{"compound": "L12 PdCu3", "space_group": "Pm-3m", "method": "r2SCAN+SOC", "enthalpy of formation [eV/atom]": -0.10}
{"compound": "InAgTe2", "space_group": "P-421m", "expt.": "InAgTe2 (I-42d): formation enthalpy = -115 kJ/mol (at 298 K, by electromotive force measurements)", "method": "LDA", "enthalpy of formation [eV/atom]": -0.10}